Computed values

Compound, Space group, System, expt., Theory, Remark, Result
PdNi4, "I4/mmm, tetragonal", -, -, DFT-r2SCAN, -, mean density of states in a window of roughly ±0.2 eV centred on E_F 1.298 states/eV per atom; spin polarization P close to the Fermi level -76.71 %; modulus of rigidity (Hill average) 90.15 GPa; modulus of elasticity (Hill average) 236.1 GPa; C11 336.5 GPa; C12 122.2 GPa
AgIn4, "I4/m, tetragonal", "(001) facet, film thickness 9.8 Å", -, optB86b-vdW, "doubtful: the cells may differ in a second way, such as a distortion that only some of them made, so their differences needn't come from the stated change", mean density of states in a window of roughly ±0.2 eV centred on E_F 0.405 states/eV per atom
Co2ZnSi, P4/mmm, -, -, r2SCAN+rVV10, -, mean density of states in a window of roughly ±0.2 eV centred on E_F 0.524 states/eV per atom; ⟨v_F⟩ 2.887 10⁵ m/s
MgLaNi2As2, "P-3m1, trigonal", -, -, DFT-r2SCAN, -, mean density of states in a window of roughly ±0.2 eV centred on E_F 0.489 states/eV per atom
Ag8In2Sn, "C2/m, monoclinic", "(001) facet, film thickness 12.7 Å", -, DFT-r2SCAN, -, mean density of states in a window of roughly ±0.2 eV centred on E_F 0.332 states/eV per atom
VSnO2, "R-3m, rhombohedral", "(11-20) facet, film thickness 9.1 Å", -, DFT-r2SCAN, -, mean density of states in a window of roughly ±0.2 eV centred on E_F 0.380 states/eV per atom; spin polarization P close to the Fermi level 58.39 %; maximum spin magnetic moment on a single atom 1.938 Bohr magnetons
WIrO4, Cmmm, "(010) surface, 10.0 Å film", -, DFT-PBEsol, -, mean density of states in a window of roughly ±0.2 eV centred on E_F 0.430 states/eV per atom
LaRhPdSi2, I-4m2, "(100) surface, 8.3 Å film", -, DFT-r2SCAN, -, mean density of states in a window of roughly ±0.2 eV centred on E_F 0.464 states/eV per atom
Mg3Au2Ag2, "R-3m, rhombohedral", -, -, HISS, -, mean density of states in a window of roughly ±0.2 eV centred on E_F 0.244 states/eV per atom
UPTe, "I4/mmm, tetragonal", -, "ordered moment = 1.44 μB (for U, 4.2 K, neutron powder diffraction)", MS-B86bl, -, mean density of states in a window of roughly ±0.2 eV centred on E_F 1.908 states/eV per atom; spin polarization P close to the Fermi level 77.21 %; maximum spin magnetic moment on a single atom 1.574 Bohr magnetons
BaSi2, "P6/mmm, hexagonal", "(10-11) facet, film thickness 8.7 Å", -, DFT-r2SCAN, -, mean density of states in a window of roughly ±0.2 eV centred on E_F 0.373 states/eV per atom
Au2AgZn, "R-3m, rhombohedral", "(11-20) facet, film thickness 4.3 Å", -, DFT-HSE06, doubtful, mean density of states in a window of roughly ±0.2 eV centred on E_F 0.417 states/eV per atom